HSE06@PBE gives rutile MgF2 (P42/mnm) (-1% biaxial strain in the (001) plane) a calculated smallest direct gap of 9.170 eV. Measurements on unstrained MgF2 (P42/mnm) find a band gap of 12.0 eV.

LDA gives iridium a density of states within about 0.2 eV of the Fermi level of 0.870 states/eV per atom, a mean Fermi velocity of 8.262 10⁵ m/s, a shear modulus (Hill average) of 239.8 GPa, a Young's modulus (Hill average) of 599.8 GPa, an elastic constant C11 of 636.3 GPa and an elastic constant C12 of 282.9 GPa. Experimentally, it has a shear modulus of 214 GPa, a Young's modulus of 524 GPa (fcc), a C11 of 580 GPa (single crystal, 300 K) and a C12 of 242 GPa (single crystal, 300 K).

PBE gives RuSi<sub>2</sub> (No. 225) (in the CoSi<sub>2</sub> lattice) a lowest optical phonon at the zone centre (negative if imaginary) of 372.6 cm⁻¹.

PBE gives Sr<sub>2</sub>PtO<sub>2</sub>S<sub>2</sub> (No. 44) (+1% [001] uniaxial strain, lateral dimensions fixed) (remark: doubtful) a density of states within about 0.2 eV of the Fermi level of 0.121 states/eV per atom.

PBE gives CdZnSeO (No. 24) an energy of formation of -0.86 eV per atom.

r2SCAN predicts that Ru5Ir (P-6m2) has a calculated band gap of 0.00 eV.

PBE+D3 predicts that AlGaO<sub>3</sub> (No. 161) has a volume of 9.3 Å³ per atom.

LDA predicts that Y<sub>2</sub>MgP<sub>2</sub>Br<sub>2</sub> (No. 160) has a volume of 27.2 Å³ per atom.

PBE gives MnNiAs (No. 25) a density of states within about 0.2 eV of the Fermi level of 0.519 states/eV per atom, a spin polarisation near the Fermi level of -44.36 % and a largest spin moment on one atom of 2.856 μB.

WC predicts that lutetium tantalate (No. 115) has a calculated band gap of 1.99 eV.

LDA predicts that ZrTiN2 (P-6m2) (-0.75% biaxial strain in the (0001) plane) has a volume of 10.2 Å³ per atom.

SevenNet-l3i5 (machine-learned potential) gives ordered Ga<sub>0.5</sub>Al<sub>0.5</sub>As (No. 156) (P3m1-type order, 33% pairs of dissimilar atoms) a volume of 23.7 Å³ per atom.

PBE gives TiZr<sub>2</sub>Se<sub>6</sub> (No. 71) a density of 5.672 g/cm³, a mean distance to the nearest neighbour of 2.739 Å, a lattice constant a of 4.880 Å, a lattice constant b of 6.611 Å, a lattice constant c of 12.78 Å and a mean distance from the Se site to its 10 nearest neighbours of 3.090 Å.

MACE-MPA-0 (machine-learned potential) gives Hg3P2 (Pn-3m) an energy of formation of 0.45 eV per atom.

PBE predicts that half-Heusler TaFeSb (uniaxial strain ∥ [110]: -3%) has a static permittivity of 36.2.

PBE+U gives Li2TiMn3O8 (Cmc21) a volume of 10.3 Å³ per atom.